Crystal  Symmetry  Case  Functional  Theoretical energy band gap [eV]  experiment
In3P2Sb  P3m1  -  HSE06 hybrid DFT  0.00  -
GaAlAs2  Pmc21  -  r2SCAN meta-GGA  1.39  -
orthorhombic Ga3AlN2As2  Cmm2  +1% isotropic strain within the (001) plane  PBE+D3  0.00  -
tetragonal Li2CrFeO4  I-4m2  -  DFT (PBE)  0.00  -
hexagonal Al2PBr  P-6m2  4 GPa  DFT-LDA  0.00  -
InAl2Sb3  P3m1  -0.5% uniaxial strain along [0001]  DFT (PBEsol)  0.69  -
monoclinic Hf2CN  C2/m  -3% [100] uniaxial strain  DFT (PBEsol)  0.00  -
tetragonal TaNbO5  I4mm  -  DFT-LDA  1.25  -
open-framework Si (Si24)  -  -  HSE06 hybrid DFT  1.06  band gap 1.29 eV (powder, optical absorption edge)
TaPtGe  P4/nmm  at 2 GPa  DFT (PBE)  0.00  -
rhombohedral Pb3Si3N8  R3  -  DFT (PBEsol)  0.23  -
FeBiI  Pmn21  -0.75% uniaxial strain along [001]  DFT (PBEsol)  0.00  -
trigonal WMoSSe3  P3m1  -  rev-vdW-DF2  0.81  -
monoclinic Ga5AlP6  Cm  +2.25% [001]/[010] shear strain  DFT (PBE)  1.51  -
trigonal In2Al4AsPSb4  P3m1  +3.38% [1-100]/[11-20] shear strain  RPBE  0.00  -
trigonal Pb2Bi2Se5  P-3m1  -  GW (G0W0@PBE)  0.60  -
orthorhombic ZnS2O5  Pbcn  in the unit cell of ZnSe2O5  HSE06 hybrid DFT  4.54  -
tetragonal In2PSb  P-4m2  -  PBE+rVV10L  0.00  -
Ta6NbC7  Immm  +1% biaxial strain in the (001) plane, other dimensions held  r2SCAN meta-GGA  0.00  -
Ti2S3Se  -  isolated sheet  revPBE  0.36  -
GaVC2  Cm  +4.5% biaxial strain in the (001) plane  HSEsol  0.68  -
ice VIII (H2O)  -  -1% isotropic strain within the (001) plane  GW (G0W0@PBE)  8.66  unstrained H2O (ice, P63/mmc): optical gap 7.4 eV (ultraviolet absorption edge)
CsSnCl2Br perovskite  P4/mmm  +3% isotropic strain within the (001) plane  HSE06@PBE  1.45  unstrained CsSnCl2Br (alloy, Pm-3m): band gap 2.42 eV (diffuse reflectance)
monoclinic Ga2Al5  C2/m  -  DFT-LDA  0.00  -
YPdAl  P-62m  on the lattice of YCuAl  DFT (PBEsol)  0.00  -
C14 YOs2  -  -4.5% isotropic strain within the (0001) plane  DFT-LDA  0.00  unstrained YOs2 (C14, P63/mmc): band gap 0 eV (a metal, no gap)
tetragonal BaSrTi2O6  P4mm  -  DFT-LDA  1.73  Ba0.5Sr0.5TiO3 (alloy, Pm-3m): optical gap 3.2 eV (film, spin-coated at 8000 rpm on Si(100), annealed 850 C, reflectance Tauc plot)
monoclinic GaAl3O6  Cm  +2% [100] uniaxial strain  WC  3.42  GaAl3O6 (alloy, R-3c): band gap 7.88 eV (film, XPS energy-loss onset)
cubic Tl2LiSbI6  Fm-3m  in the unit cell of Cs2LiSbI6  HSE06 hybrid DFT  2.32  -
Sc2Se2Te  -  isolated sheet, in the unit cell of Ga2Se2Te  HSE06 hybrid DFT  1.05  -
hexagonal WMoS2Se2  P-6m2  +1% isotropic strain within the (0001) plane  HSE06@PBE  1.22  WMoS2Se2 (alloy, P63/mmc): optical gap 1.74 eV (nanostructure, UV-Vis absorbance)
zinc-blende AlP  -  -  DFT-LDA  1.46  band gap 2.45 eV (zincblende, 298 K, indirect)